First-principles data

Q: What does DFT-r2SCAN give for Zr5Al3C (space group P63/mcm)?
A: The volume is 18.7 Å³ per atom.

Q: What does r2SCAN+U give for FFeO₃Sr₂ (space group P4/nmm)?
A: The volume is 14.0 Å³ per atom.
In the lab, it shows a volume of 13.95 Å³/atom (diffraction).

Task: estimate the DFT-r2SCAN result for GaMg₆Sn₂ (space group P-62m).
Answer: volume 22.3 Å³ per atom

Task: estimate the r2SCAN+rVV10 result for Ba3Sb4 (space group Fdd2).
Answer: volume 39.6 Å³ per atom

Q: What does HSE06+D3 give for Bi₄O₇ (space group P-1)?
A: The volume is 15.0 Å³ per atom.
In the lab, it shows a volume of 15.47 Å³/atom (diffraction).

Task: estimate the r2SCAN+rVV10 result for Ba3Bi4 (space group Cmcm).
Answer: volume 39.3 Å³ per atom

Task: estimate the r2SCAN+rVV10 result for LiCuIn2Se4 (space group I-4).
Answer: volume 24.9 Å³ per atom

Task: estimate the DFT-r2SCAN result for FeO₃₂Sc₈V₇ (space group P1).
Answer: volume 10.3 Å³ per atom

Task: estimate the DFT-r2SCAN result for Y4CoGa3 (space group Pmm2).
Answer: volume 23.1 Å³ per atom

Q: What does DFT-r2SCAN give for lanthanum trialuminide (LaAl₃) (space group Pm-3m)?
A: The volume is 21.9 Å³ per atom.

Task: estimate the r2SCAN+rVV10 result for GaKTe₂ (space group I-42d).
Answer: volume 35.1 Å³ per atom

Q: What does r2SCAN+rVV10 give for AuInSe₂ (space group C2/m)?
A: The volume is 26.7 Å³ per atom.

Task: estimate the r2SCAN+rVV10 result for Br₂ORb₄ (space group I4/mmm).
Answer: volume 35.4 Å³ per atom
Measurements on it find a volume of 36.52 Å³/atom (diffraction).

Task: estimate the DFT-r2SCAN result for BaBiLuO₆Sr (space group P2₁).
Answer: volume 15.0 Å³ per atom

Task: estimate the DFT-r2SCAN result for Sc₆SeTe₂ (space group C2/m).
Answer: volume 22.8 Å³ per atom

Task: estimate the DFT-PBEsol result for Cu2ZrTe3 (space group C2/m).
Answer: volume 24.0 Å³ per atom

Q: What does DFT-r2SCAN give for C₄NTi₅ (space group R-3m)?
A: The volume is 10.0 Å³ per atom.

Task: estimate the HSE06+D3 result for CdGa₂P₄Sn (space group I-42m).
Answer: volume 22.0 Å³ per atom

Task: estimate the HSE06+D3 result for BiSb₂Te₃ (space group P-3m1).
Answer: volume 30.9 Å³ per atom

Q: What does DFT-r2SCAN give for NdO₄Rb₅ (space group Pbca)?
A: The volume is 25.7 Å³ per atom.

Task: estimate the r2SCAN+rVV10 result for GaNaSe₄Zn₂ (space group I-4).
Answer: volume 24.3 Å³ per atom

Task: estimate the HSEsol result for Ba₈Bi₁₅O₄₈P (space group P312).
Answer: volume 16.5 Å³ per atom

Task: estimate the HSE06+D3 result for GaAlP2 (space group P-4m2).
Answer: volume 19.8 Å³ per atom

Task: estimate the DFT-r2SCAN result for F₆GaMnRb (space group P312).
Answer: volume 16.9 Å³ per atom